Calculated properties

Q: What does CHGNet 0.3.0 (machine-learned potential) give for rock-salt SrO [Fm-3m] (+2% uniaxial strain along [001])?
A: The V/N is 17.8 Å³ per atom.
Experiment gives unstrained SrO (Fm-3m) a volume of 17.01 Å³/atom (diffraction).